Calculated properties

- BaTiS3 (C2221): r2SCAN+rVV10 atomic volume 23 Å^3/atom; vs expt.: BaTiS3 (P63/mmc): volume = 22.92 Å³/atom (diffraction)